compound, space group, case, theory, remark, result, experiment
SnHfS4, "P-3m1, trigonal", "substitutional As impurity at the S site (next to 3 Hf), 1-in-16 replacement", PBE0, -, calculated widest band gap in the vicinity of the Fermi level 0.847 eV; calculated E_gap (HOMO-LUMO) 0.000 eV, -
AlGaN2, Cm, "neutral Ga vacancy, under -1% of biaxial strain in the (11-20) plane, 32-atom cell", r2SCAN+D4, -, calculated widest band gap in the vicinity of the Fermi level 2.389 eV; calculated E_gap (HOMO-LUMO) 0.609 eV, -
AlIn2P3, "P3m1, trigonal", "neutral P vacancy (next to 3 Al and 1 In), 24-atom host supercell", hybrid DFT (HSE06), -, calculated widest band gap in the vicinity of the Fermi level 0.508 eV; calculated E_gap (HOMO-LUMO) 0.000 eV, -
GaIn3TeSe3, "P3m1, trigonal", "substitutional Al impurity at the Ga site, 1-in-4 replacement", PBE0@PBE, -, calculated widest band gap in the vicinity of the Fermi level 1.180 eV; calculated E_gap (HOMO-LUMO) 1.180 eV, -
Nb2YLaO8, "C2, monoclinic", -, DFT (r2SCAN), -, calculated widest band gap in the vicinity of the Fermi level 4.178 eV; calculated E_gap (HOMO-LUMO) 4.178 eV, -
rhombohedral aluminium carbide, -, -, DFT (LDA), -, calculated widest band gap in the vicinity of the Fermi level 1.314 eV; calculated E_gap (HOMO-LUMO) 1.314 eV, "band gap = 2.3 eV (single crystal, optical absorption)"
Al3ScO6, "R3, rhombohedral", "substitutional Lu impurity at the Sc site, 1-in-4 replacement", hybrid DFT (HSE06), -, calculated widest band gap in the vicinity of the Fermi level 7.018 eV; calculated E_gap (HOMO-LUMO) 7.018 eV, -
Sc2O2Se, I4/mmm, "Cl substituting for Se, 1 in 5", WC, -, calculated widest band gap in the vicinity of the Fermi level 1.880 eV; calculated E_gap (HOMO-LUMO) 0.000 eV, -
Cd2BaP2, "P-3m1, trigonal", "substitutional Ge impurity at the P site, 1-in-12 replacement", PBE+D3(BJ), -, calculated widest band gap in the vicinity of the Fermi level 0.552 eV; calculated E_gap (HOMO-LUMO) 0.000 eV, "undoped Cd2BaP2 (P-3m1): band gap = 1.46 eV (powder, photoluminescence)"
cadmium telluride (CdTe), -, "neutral interstitial O atom, 32-atom host supercell", PBE0, -, calculated widest band gap in the vicinity of the Fermi level 2.079 eV; calculated E_gap (HOMO-LUMO) 2.079 eV, "undoped CdTe (β, F-43m): band gap = 1.44 eV (300 K)"
delta-gallia, -, -, DFT (r2SCAN), -, calculated widest band gap in the vicinity of the Fermi level 3.255 eV; calculated E_gap (HOMO-LUMO) 3.255 eV, "Ga2O3 (monoclinic, C2/m): band gap = 4.9 eV"
AlGa4InP6, "R3, rhombohedral", "substitutional Pb impurity at the Ga site (site 1 of 2), 1-in-8 replacement", PBE0, doubtful, calculated widest band gap in the vicinity of the Fermi level 0.818 eV; net spin magnetic moment per cell 1 Bohr magnetons, -
Ga5AlSe6, -, "neutral antisite Se on the Ga sublattice (site 3 of 3) in a sheet, 36-atom host supercell", vdW-DF-cx, -, calculated widest band gap in the vicinity of the Fermi level 0.720 eV; calculated E_gap (HOMO-LUMO) 0.153 eV, -
Sn3SSe5, P3m1, -, RPBE+D3, -, calculated widest band gap in the vicinity of the Fermi level 0.543 eV; calculated E_gap (HOMO-LUMO) 0.543 eV, "Sn3SSe5 (alloy, P-3m1): optical gap = 1.41 eV (300 K, piezoreflectance)"
HfPN3, "Amm2, orthorhombic", "substitutional Ge impurity at the P site, 1-in-6 replacement", hybrid DFT (HSE06), -, calculated widest band gap in the vicinity of the Fermi level 2.015 eV; calculated E_gap (HOMO-LUMO) 0.000 eV, -
PbSi5C6, Cm, "P substituting for Si (site 3 of 5), 1 in 10", GFN1-xTB (tight binding), -, calculated widest band gap in the vicinity of the Fermi level 1.564 eV; calculated E_gap (HOMO-LUMO) 0.000 eV, -
AlY2N3, "R3, rhombohedral", -, WC, -, calculated widest band gap in the vicinity of the Fermi level 2.440 eV; calculated E_gap (HOMO-LUMO) 2.440 eV, -
Zn15PS14, "Cm, monoclinic", -, DFT (LDA), -, calculated widest band gap in the vicinity of the Fermi level 1.513 eV; calculated E_gap (HOMO-LUMO) 0.000 eV, -
magnesium germanium nitride (MgGeN2), "R3m, rhombohedral", -, hybrid DFT (HSE06), -, calculated widest band gap in the vicinity of the Fermi level 1.448 eV; calculated E_gap (HOMO-LUMO) 1.448 eV, "MgGeN2 (Pna21): band gap = 4.28 eV (film, optical transmittance)"
Ta2ScYO8, "P2, monoclinic", "substitutional F impurity at the O site (next to 2 Ta and 1 Y), x_F = 12.5%", DFT (r2SCAN), -, calculated widest band gap in the vicinity of the Fermi level 3.214 eV; calculated E_gap (HOMO-LUMO) 0.366 eV, -
Al2SbAs, "P-4m2, tetragonal", "neutral antisite Sb on the As sublattice, 32-atom host supercell", DFT (LDA), -, calculated widest band gap in the vicinity of the Fermi level 0.856 eV; calculated E_gap (HOMO-LUMO) 0.856 eV, -
CuPt-ordered GaAlAs2, R3m, -, DFT-PBE, -, calculated widest band gap in the vicinity of the Fermi level 0.674 eV; calculated E_gap (HOMO-LUMO) 0.674 eV, -
Cd6SSe5, "Cm, monoclinic", -, r2SCAN+D3(BJ), -, calculated widest band gap in the vicinity of the Fermi level 0.984 eV; calculated E_gap (HOMO-LUMO) 0.984 eV, -
SnSi2Ge3, "I-4m2, tetragonal", -, PBE0, -, calculated widest band gap in the vicinity of the Fermi level 1.560 eV; calculated E_gap (HOMO-LUMO) 1.560 eV, -